Computed values

Y3RhIrPtZn3 (P-6, No. 174) by r²SCAN -> C11 150 GPa, C12 85.8 GPa, C13 101 GPa, C33 141 GPa, C44 50.9 GPa
Pr3GeO5(PO4) (P2_1/c, No. 14) by r²SCAN -> dNN(P–O) 1.53 Å, dNN(Ge–O) 1.73 Å, dNN(Pr–O) 2.37 Å
CaLa2YTe4 (P2/m, No. 10) by r²SCAN+rVV10 -> plasma frequency ωp 3.92 eV, Fermi-surface rms average of vF 5.95 ×10⁵ m/s, ρ·λ 20.2 ×10⁻¹⁶ Ω m², lowest free-carrier plasma energy 3.72 eV, maximum plasma frequency 4.11 eV, ρλ product along the best axis 18.8 ×10⁻¹⁶ Ω m²
PbCuTe2O7 (Pbcm, No. 57) by r²SCAN -> ΔHf -1.10 eV per atom
Ta2Mn3Fe (P6_3/mmc, No. 194) by r²SCAN -> relative change in magnetic moment per unit volumetric strain, (dM/M)/(dV/V) 2.50, modulus of hydrostatic compression 166 GPa
Sr3VO6 (Cmc2_1, No. 36) by r²SCAN -> maximum sphere-projected spin moment 0.45 μ_B, ΔE (lowest non-altermagnetic order minus lowest altermagnetic order) -3.7 meV per magnetic atom
TNSe (Cmcm, No. 63) by r²SCAN+rVV10 -> real part ε1 of the complex permittivity for 633 nm light 7.9, imaginary part of the dielectric constant at a wavelength of 633 nm 14
Cs2ThMo3O12 (Pnnm) by r²SCAN -> Bader partial charge averaged over Cs sites 0.92 e, Bader partial charge averaged over Th sites 2.89 e, Bader partial charge averaged over Mo sites 2.72 e, Bader partial charge averaged over O sites -1.07 e
VHSeS (R3m, No. 160) by r²SCAN+rVV10 -> dNN(V–H) 1.84 Å, dNN(V–S) 2.39 Å, dNN(H–Se) 2.47 Å
Cs3AgMn2Br8 (P-3m1, No. 164) by HSE -> maximum absolute site-projected moment within Mn spheres 4.37 μ_B
inverse spinel dizinc stannate (Imma, No. 74) by r²SCAN -> shear modulus G 65.2 GPa, Young's modulus of elasticity 173 GPa, Poisson's ratio 0.32, theoretical density 6.42 g/cc, modulus of hydrostatic compression 162 GPa, elastic anisotropy (universal index) 0.69 [measured: Zn2SnO4 (inverse cubic spinel, Fd-3m): bulk modulus = 150 GPa (300 K, high-pressure synchrotron powder XRD); Zn2SnO4 (spinel, Fd-3m): density = 6.393 g/cm³ (X-ray density)]
Sb(SH)S (Pnma) by r²SCAN+rVV10 -> Bader partial charge averaged over Sb sites 1.30 e, Bader partial charge averaged over H sites 0.01 e, Bader partial charge averaged over S sites -0.66 e
C5H9N3 (P2_12_12_1, No. 19) by r²SCAN+rVV10 -> calculated band gap 4.20 eV
SrTcTeO6 (P312, No. 149) by HSE -> calculated Eg (direct) 3.10 eV
BaMgZnV2O8 (Iba2, No. 45) by r²SCAN -> E_above_hull 0.0 meV/atom, E_coh per atom 5.60 eV per atom, theoretical density 4.65 g/cc
TaNb3Mo (P-1) by r²SCAN -> 400–700 nm absorption cross section per volume of a sphere in water in the small-particle limit 12 μm²/μm³, 700–1350 nm absorption cross section per volume of a sphere in water in the small-particle limit 4.5 μm²/μm³
MnSb2S4 (C2/m, No. 12) by r²SCAN+rVV10 -> number of 3d electrons per manganese atom in filled states 5.3, centre of gravity of the occupied Mn 3d states with respect to the top of the valence band -2.84 eV, number of 5s electrons per antimony atom in filled states 1.9, centre of gravity of the occupied Sb 5s states with respect to the top of the valence band -8.68 eV, number of 5p electrons per antimony atom in filled states 2.4, number of 3p electrons per sulfur atom in filled states 4.7
LaRhCuGe2 (I-4m2) by r²SCAN -> C11 179 GPa, C12 69.5 GPa, C13 91.6 GPa, C33 150 GPa, C44 47.9 GPa, C66 32.5 GPa
caesium tetrabromozincate (Pnma, No. 62) by r²SCAN+rVV10 shifted to the HSE06 gap -> energy at which direct absorption first reaches 1 per micrometre 5.24 eV, calculated absorption onset relative to the band gap 0.09 eV, energy at which direct absorption first reaches 10 per micrometre 5.88 eV, direct absorption coefficient at 589 nm 0.00 per μm, photovoltaic efficiency limit of a 0.5 μm film from direct optical transitions 0.0 %
Sr2PdAu3Ga4 (P-4m2, No. 115) by r²SCAN -> real part ε1 of the complex permittivity for 633 nm light -13, imaginary part of the dielectric constant at a wavelength of 633 nm 16
MoNi12In3 (P4/mmm) by r²SCAN -> Mo magnetic moment -0.04 μ_B
Cu10Hg3Zn2Sn5S20 (C2) by r²SCAN -> B/G ratio 2.70, vl 4.59 km s⁻¹, speed of sound (transverse waves) 2.28 km s⁻¹, mean sound velocity vm 2.56 km s⁻¹, Debye temp. 278 K, κL,min 0.68 W/(m·K)
ZrAs2 (P4/nmm) by r²SCAN -> L* 79, colour parameter a* -1, b* 3, C* (CIELAB color) 3
Cu6TiVSe8 (P-4m2, No. 115) by r²SCAN -> position of the reflectivity dip 520 nm, minimum reflectance of the dip 25 %
ordered La4Sb2.5As0.5 (I-4, No. 82) by r²SCAN+rVV10 -> ρλ along the worst axis 33.9 ×10⁻¹⁶ Ω m²
niobium trisulphide-I by r²SCAN+rVV10 -> electron band mass 0.61 m0
Y3Ag2In9 (Immm) by r²SCAN -> ρλ along the worst axis 33.3 ×10⁻¹⁶ Ω m²
Ba2Pd8P (Amm2, No. 38) by r²SCAN -> number of 5p electrons per barium atom in filled states 6.0, centroid of the occupied Ba 5p PDOS (EF = 0) -12.90 eV, number of 4d electrons per palladium atom in filled states 9.4, centroid of the occupied Pd 4d PDOS (EF = 0) -2.56 eV, number of 3p electrons per phosphorus atom in filled states 3.6, centroid of the occupied P 3p PDOS (EF = 0) -4.40 eV
Ca2MgPd2Ga5 (P4/mbm, No. 127) by r²SCAN -> calculated band gap 0.00 eV
MgTi4N2S (P-6m2) by r²SCAN -> shear modulus G 93.6 GPa, Young's modulus of elasticity 228 GPa, Poisson's ratio 0.22, theoretical density 4.27 g/cc, modulus of hydrostatic compression 135 GPa, elastic anisotropy (universal index) 0.02
La3MgP2N6 (P-3m1, No. 164) by r²SCAN -> ρλ along the worst axis 214 ×10⁻¹⁶ Ω m²
ordered Mg0.75Hg0.25Po (P-43m, No. 215) by r²SCAN+rVV10 -> Bader partial charge averaged over Mg sites 1.56 e, Bader partial charge averaged over Hg sites 0.10 e, Bader partial charge averaged over Po sites -1.20 e